Calculated properties

When MnFePtCo5 [Pmmm] (-3.6% uniaxial strain along [001]) is calculated with DFT-r2SCAN, the mean density of states in a window of roughly ±0.2 eV centred on EF is 0.598 states/eV per atom, the electron spin polarization in an energy window around EF is -50.17 % and the largest atomic spin magnetic moment is 3.327 μB.
We ran DFT-r2SCAN on 6H hexagonal perovskite Ba3Cr2MoO9 and found that its largest atomic spin magnetic moment is 2.730 μB.
When PbMgSSe [Pmm2] is calculated with DFT-PBE, the volumetric mass density is 5.357 g cm⁻³, the mean nearest-neighbour distance is 2.671 Å, the lattice constant a is 4.230 Å, the lattice constant b is 5.652 Å, the length of lattice vector c is 4.442 Å and the avg. NN distance at the Mg site (2 neighbors) is 2.471 Å.
When PtCu5 [Cmmm] is calculated with revTPSS, the mean density of states in a window of roughly ±0.2 eV centred on EF is 0.313 states/eV per atom.
We ran DFT-r2SCAN on W3MoIr2Cu2 [Pm] (-3% (010) biaxial strain) and found that its mean density of states in a window of roughly ±0.2 eV centred on EF is 0.636 states/eV per atom, its strain-induced change in total energy is 51.82 meV per atom and its average in-plane normal stress (+ tensile, − compressive) is -20.30 GPa.
When CoCu [Pmm2] (-1.5% biaxial strain in the (001) plane) is calculated with DFT-PBEsol, the average volume per atom is 10.8 Å³/atom.
We ran DFT-r2SCAN on CsCu2Cl3 [Cmcm] (+1.6% (001) biaxial strain) and found that its longest Cs bond length in the first coordination shell is 3.620 Å and its strain perpendicular to the (001) plane is -1.238 %.
When TiVWGe6 [P2] is calculated with DFT-PBE, the average volume per atom is 15.4 Å³/atom.
We ran DFT-HSE06 on In2TeSe [R3m] and found that its computed smallest direct gap is 0.672 eV.
We ran optB88-vdW on Ga3P2As [I-4m2] (remark: doubtful: it includes the strain energy of another functional's geometry) and found that its formation enthalpy is -0.39 eV per atom.
When alpha-cristobalite SiO2 [P41212] (under uniaxial strain of -1% in the [110] direction) is calculated with DFT-PBE, the lowest zone-center optical phonon frequency (negative if imaginary) is 35.11 cm-1, the average high-frequency dielectric constant is 2.232 and the mean long-wavelength refractive index is 1.494. As measured, unstrained SiO2 (P43212) has an electronic permittivity of 2.211 (in the basal plane). As measured, unstrained SiO2 (low-cristobalite, P41212) has a refractive index of 1.484 (at 589 nm, 298 K, synthetic, mean index, white light, immersion).
We ran DFT (LDA) on CdZnS2 [R3m] and found that its average volume per atom is 21.4 Å³/atom.